Simulation summary

LiNbO3-type manganese metastannate, at 2.5 gigapascals / MACE-MPA-0 (machine-learned potential) / V/N: 12 Å^3/atom; vs measured: MnSnO3 (R-3) at ambient pressure: volume = 12.02 Å³/atom (diffraction)